Computed values

Calculations on ZnIn2At4 (P21) with HSE06 yield a calculated electronic band gap of 2.1 eV. Calculations on chalcopyrite ZnGeAs₂ (I4̄2d) with HSE06 yield a calculated electronic band gap of 0.9 eV. Experiment gives ZnGeAs2 (I-42d) a band gap of 1.15 eV. Calculations on hexagonal Cd₃Hg₂Ti₃B₄ (P6̄m2) with r²SCAN yield a calculated electronic band gap of 0.0 eV. With HSE06, we obtain for monoclinic AuCsBr₄ (C2/c) a calculated electronic band gap of 2.4 eV.